Calculated properties

Pd6AuIn8 (space group R-3, #148); PBEsol; calculated band gap: 0.00 eV
ZnV2O6 (space group Amm2, #38); vdW-DF-cx; calculated band gap: 1.52 eV [experimental value: ZnV2O6 (C2/m): band gap = 2.09 eV (powder, diffuse reflectance)]
Ca3MoO6 (space group R-3, #148); HSE06; calculated band gap: 4.10 eV
SrAg2Te2 (space group C2/c, #15), (001) facet, film 13.5 angstroms in thickness; HISS; calculated band gap: 1.97 eV
ordered BaZnSe1.5S0.5 (space group Pm, #6); HSE06; calculated band gap: 2.98 eV
CdSnAsSb (space group Cc, #9); r²SCAN+rVV10; calculated band gap: 0.00 eV
WTe2 (space group P-6m2, #187), 2D sheet, 2-layer stack; HISS+SOC; calculated band gap: 1.07 eV [experimental value: WTe2 (1T' monolayer, Pmn21): band gap = 0.06 eV (monolayer, film, ARPES)]
PuSb2 (space group Cmce), (110) surface, 8.6 Å film; PBEsol+SOC; calculated band gap: 0.00 eV
Hf2Ti4PdSb (space group Pm, #6); HISS; calculated band gap: 0.00 eV
Ba3Mg3Au6ZnCd2 (space group C2, #5); PBEsol; calculated band gap: 0.00 eV
wolframite-type GaTaO4, (010) facet, film 16.7 angstroms in thickness; HSE06; calculated band gap: 4.96 eV [experimental value: bulk GaTaO4 (P2/c): band gap = 4.61 eV (powder, diffuse reflectance)]
EuCu2Ga2 (space group P4/nmm, #129); HISS; calculated band gap: 0.00 eV
ErTiGe, (001) surface slab, around 8 Å in thickness; PBEsol+DMFT (remark: 4f levels left out); calculated band gap: 0.00 eV
Ba2CuN2 (space group I4/mmm, #139), (100) facet, film 6.0 angstroms in thickness; HSE12s; calculated band gap: 0.00 eV
ordered Ga0.7Al0.3 (space group C2/m, #12), (110) facet, film 3.8 angstroms in thickness; HSE06; calculated band gap: 0.00 eV
ordered BaCd0.5Zn0.5OS (space group P3m1, #156); r2SCAN; calculated band gap: 2.59 eV